First-principles data

## BaCaZr$_{2}$O$_{6}$ [P4/mmm, #123]
GGA-PBEsol results
single-crystal elastic constant C33: 335.5 GPa
single-crystal elastic constant C44: 48.07 GPa

## α-GaPO4 [P3121]
HSE06@PBE results
calculated direct band gap: 6.901 eV
measured: band gap = 7.1 eV

## Hf$_{2}$SnS$_{6}$, two-dimensional (2D) nanosheet
r²SCAN results
EA: 5.42 eV

## SnCdSSe, two-dimensional (2D) nanosheet
GGA-PBEsol results
remark: without LO-TO splitting
highest-frequency Γ mode without LO–TO splitting: 270 1/cm

## PbBi [C2/m], +0.5% uniaxial strain along [100]
GGA-PBE results
calculated bandgap: 0.00 eV

## K2La2V3O10 [I4/mmm]
CHGNet 0.3.0 (machine-learned potential) results
volume per atom: 13.3 Å3/atom

## HfZr$_{2}$N$_{3}$ [I4/mmm, #139], +1% (100) biaxial strain
GGA-PBE results
calculated bandgap: 0.00 eV

## Ge3HfO8 [Immm], +1.5% uniaxial strain along [010], other dimensions held
GGA-PBEsol results
hole eff. mass (directional harmonic avg.): 1.540 mₑ
strain energy: 2.676 meV atom⁻¹
tension-positive uniaxial stress: 6.033 GPa

## zinc-blende indium antimonide [F-43m, #216], +1% strain along [111], no Poisson relaxation
PBE+D3 results
remark: without LO-TO splitting
highest-frequency Γ mode without LO–TO splitting: 168 1/cm
measured: unstrained InSb (zincblende, F-43m): highest zone-centre phonon = 179.6 cm⁻¹ (300 K, polarized micro-Raman)

## MgZnO2 [Cmmm], -0.8% biaxial strain in the (001) plane
LDA (VWN) results
calculated direct band gap: 1.915 eV
measured: MgZnO2 (alloy, P63mc): band gap = 4.5 eV (film)

## NaCl-type hafnium monoxide, using the HfC cell parameters
GGA-PBEsol results
N(E) within ~0.2 eV of E$_{F}$: 0.498 states/eV per atom
Fermi-surface average of v$_{F}$: 7.355 10⁵ m/s

## Sr$_{2}$RuTaO$_{6}$ [P4/mmm, #123]
MACE-MPA-0 (machine-learned potential) results
minimum optical phonon frequency ω$_{min}$ at the Γ point (imaginary modes negative): 65.93 1/cm

## CrTiNbN$_{3}$ [P3m1, #156], -3% (0001) biaxial strain
GGA-PBE results
volume per atom: 9.4 Å3/atom

## Ag$_{3}$CuIn$_{4}$ [Pmm2, #25], +0.75% (001) biaxial strain
r²SCAN results
volume per atom: 20.4 Å3/atom

## Ru$_{4}$Pt$_{2}$NiAl$_{7}$ [P4mm, #99], pressurized to 8 GPa
TPSS results
calculated bandgap: 0.00 eV

## tungsten triselenide [Pbca, #61]
HSE06@PBE results
calculated bandgap: 0.77 eV